DFT results

W$_3$Si$_5$C$_8$ (Cm, No. 8), neutral Si-on-C antisite (site 4 of 8), 32-site supercell by r2SCAN meta-GGA -> electronic DOS in a window of about ±0.4 eV centered on the Fermi energy 0.201 states/eV per atom
Zr$_2$S$_3$Te (C2/m, No. 12), As atom occupying a S lattice site (site 2 of 3), 1 of 18 replaced by HSE06+D3(BJ) (remark: doubtful: it includes the strain energy of another functional's geometry) -> substitution energy 2.45 eV
eulytite (Bi$_4$Si$_3$O$_{12}$), Zn atom occupying a Bi lattice site, 1 of 8 replaced by r²SCAN+rVV10 -> calculated largest energy gap near the Fermi level 4.468 eV, calculated energy gap between occupied and unoccupied states 0.000 eV; vs measured: undoped Bi4Si3O12 (I-43d): optical gap 4.35 eV (single crystal, transmission cut-off wavelength)
Sr$_4$PbS$_5$ (I4/mmm, No. 139), O atom occupying a S lattice site (next to 6 Sr), 1 of 25 replaced by HSE06 hybrid DFT -> calculated largest energy gap near the Fermi level 1.954 eV, calculated energy gap between occupied and unoccupied states 1.954 eV
Ti$_5$In (P$\bar{6}$2m, No. 189), neutral In vacancy defect, 36-site supercell by r2SCAN meta-GGA -> mean outward relaxation of the nearest neighbours around the defect -0.039 Å, largest displacement of a host atom 0.058 Å
delafossite LaCuO$_2$ (R$\bar{3}$m, No. 166), Nb atom occupying a Cu lattice site, 1 of 8 replaced by SevenNet-l3i5 (machine-learned potential) -> substitution energy 1.98 eV
Fe$_4$CoNiSn$_6$ (Immm, No. 71) by BLYP (remark: doubtful: it includes the strain energy of another functional's geometry) -> ΔE$_f$ 0.18 eV atom⁻¹
TiNb (Pm$\bar{3}$m, No. 221) by GGA-PBEsol -> ΔE$_f$ 0.07 eV atom⁻¹
La6CN2O3 (C2/m) by SCAN+rVV10 -> electronic DOS in a window of about ±0.4 eV centered on the Fermi energy 0.238 states/eV per atom
Fe$_2$AlSi (P4/mmm, No. 123), Cu atom occupying a Fe lattice site, 1 of 16 replaced by HSE06 hybrid DFT (remark: doubtful: it includes the strain energy of another functional's geometry) -> substitution energy -1.08 eV
chalcostibite CuSbS$_2$ by HSE06 hybrid DFT -> average electron effective mass 0.37 m0
RbKAgP (P2$_1$/m, No. 11) by GGA-PBEsol -> mean atomic volume 28.8 Å³ per atom
Sc$_{10}$Ag$_8$SnSi (I4/mmm, No. 139) by HSE06 hybrid DFT -> electronic DOS in a window of about ±0.4 eV centered on the Fermi energy 0.604 states/eV per atom, mixing energy relative to Sc$_5$Ag$_4$Si and Sc$_5$Ag$_4$Sn in the P4/mmm structure 11.40 meV/atom
Cs$_2$Rh$_2$NiS$_4$ (Fmmm, No. 69), (110) face, 5.1-Å-thick slab by GGA-PBEsol -> surface energy per unit area 0.80 J m⁻²
LiBeAs (P6$_3$mc, No. 186), (11$\bar{2}$0) face, 3.8-Å-thick slab by r2SCAN meta-GGA -> surface energy per unit area 0.75 J m⁻²
V$_8$Cr (I4/mmm, No. 139), (100) face, 13.3-Å-thick slab by GGA-PBEsol -> electronic DOS in a window of about ±0.2 eV centered on the Fermi energy 1.260 states/eV per atom